Simulation summary

Crystal; Symmetry; System; lab value; Theory; Remark; Result
HfPdSi; Pnma; (001) surface, 3.8 Å film; -; DFT (PBEsol); -; calculated VBM–CBM gap 0.0 eV
ordered Ta0.4Nb0.6N; P-6m2, No. 187; substitutional oxygen impurity at the nitrogen site (site 3 of 3), 6.67% O; -; DFT (PBE); -; density of states within about 0.4 eV of the Fermi energy 0.096 states/eV per atom
C49 TiSi2; Cmcm; neutral Si vacancy (8-fold site), 30-atom cell, Si-rich; -; optB88-vdW; doubtful: it includes the strain energy of another functional's geometry; defect formation enthalpy ΔHf 0.9 eV
Al2Ga2Sb3Bi; Pmm2, No. 25; -; -; PET-MAD-S 1.6 (machine-learned potential); -; bulk modulus K 48 GPa
AuAlGa(110) surface; F-43m, No. 216; 4.3 Å film; -; DFT (PBEsol); -; surface formation energy 1.1 J/m2
YbH2; Pnma; (110) surface, 8.9 Å film; -; r2SCAN meta-GGA; 4f levels left out; valence band maximum below the vacuum level 5.1 eV
Ti2SiGe; C2/m; (010) surface, 5.5 Å film; -; DFT (PBEsol); -; surface formation energy 1.8 J/m2
Ru2GaP(100) surface; P2_1, No. 4; 14.1 Å film; -; DFT (PBEsol); -; surface formation energy 2.3 J/m2
BaCo2As2(101) surface; I4/mmm, No. 139; 7.3 Å film; -; DFT (PBEsol); doubtful; largest single-site spin moment (m_max) 0.000 μB
Sr2Pb2ZrSnTi2O12; I4mm, No. 107; -; -; MACE-MPA-0 (machine-learned potential); -; maximum phonon frequency at Γ (simulation cell) 783.8 cm-1
Zn3SSe2; Cmc21; (100) surface, 11.7 Å film; -; rSCAN; doubtful: it includes the strain energy of another functional's geometry; surface formation energy 0.4 J/m2
LaYAl2O6; R32, No. 155; neutral aluminum-site vacancy, 40-atom cell; -; DFT (PBE); -; "total spin moment per cell 2.999 μB; largest single-site spin moment (m_max) 0.362 μB"
SnSi3Ge4; Amm2; Sb substituting for Sn, under -2% of biaxial strain in the (001) plane, 1 in 4; -; DFT (PBE); -; substitution energy E_sub 0.4 eV
In3Al2BN6; P31m, No. 157; -; -; PW91; -; average volume per atom 12 Å³/atom
MoVSeTe3; P3m1; Br substituting for Te (site 1 of 3), 1 in 12; -; HSE06 hybrid DFT; -; "total spin moment per cell 5.045 μB; largest single-site spin moment (m_max) 1.567 μB"
Si3Ge2Sn(100) surface; Imm2, No. 44; 4.0 Å film, hydrogen-capped; -; PET-MAD-S 1.6 (machine-learned potential); -; surface energy γ relative to the bulk crystal and gas-phase H2 0.326 J/m2
zinc-blende ZnS(110) surface; -; 9.5 Å film; ionisation energy = 7.5 eV ((110) face, photoemission); DFT (PBE); -; valence band maximum below the vacuum level 6.0 eV
HfSSe; -; 2D form; -; DFT (PBEsol); doubtful; valence band maximum below the vacuum level 5.9 eV
HfTaSi4; C2/m, No. 12; -; -; r2SCAN meta-GGA; -; mean nearest-neighbour (NN) distance of hafnium for a coordination number of 10 2.753 angstrom
hexagonal diamond Si; P63/mmc; (11-20) surface, 7.7 Å film, hydrogen-capped; -; HSE06@PBE; -; E_vac − E_CBM 3.0 eV
SnCrTe3; -; 2D form; -; PBE+U; -; largest single-site spin moment (m_max) 3.439 μB
ScTiN2; P4/mmm, No. 123; -; -; DFT (PBE); -; "D_calc 4.791 g cm⁻³; mean nearest-neighbour distance 2.184 angstrom; mean nearest-neighbour (NN) distance of scandium for a coordination number of 6 2.188 angstrom; mean nearest-neighbour (NN) distance of titanium for a coordination number of 6 2.188 angstrom"
Fe2O3; R-3c, No. 167; -; ordered moment = 4.9 μB (α, for Fe, 4.2 K); DFT (PBEsol); -; "density of states within about 0.2 eV of the Fermi energy 0.799 states/eV per atom; electron spin polarization in an energy window around EF -97.95 %; largest single-site spin moment (m_max) 0.933 μB"
Pt2Mo-type VNi2; Immm; (010) surface, 5.3 Å film; -; DFT (PBEsol); -; calculated VBM–CBM gap 0.0 eV
Ga3BAs4; P-43m; -; -; DFT (PBE); -; me* 0.23 m_e
LuTlAsCl; R3m, No. 160; 2D form, 1 layer; -; PBEsol+D3(BJ); doubtful; E_vac − E_CBM 3.3 eV
TiVRuC; P-3m1; Ir substituting for Ru, 25% Ir; -; r2SCAN meta-GGA; -; density of states within about 0.4 eV of the Fermi energy 0.658 states/eV per atom
Mo(110) surface; Im-3m, No. 229; 6.6 Å film; -; DFT (PBEsol); -; "mean nearest-neighbour distance 2.643 angstrom; height difference between the highest and lowest nuclei in the film 4.263 angstrom; closest atom–atom distance 2.643 angstrom"
CoCu4; C2/m, No. 12; -; -; WC; -; "density of states within about 0.2 eV of the Fermi energy 0.736 states/eV per atom; electron spin polarization in an energy window around EF -56.29 %; largest single-site spin moment (m_max) 1.456 μB"
CuAl7; Pmmm, No. 47; -; -; DFT (PBEsol); -; "lattice parameter a 2.816 angstrom; cell length b 3.891 angstrom; lattice parameter c 11.30 angstrom"
GaSe; -; 2D form; -; DFT (PBE); -; E_vac − E_CBM 4.0 eV
ordered Ga0.75Al0.25Sb; P3m1, No. 156; substitutional arsenic impurity at the antimony site (site 1 of 4), 1 in 16; -; DFT (PBE); -; substitution energy E_sub -0.2 eV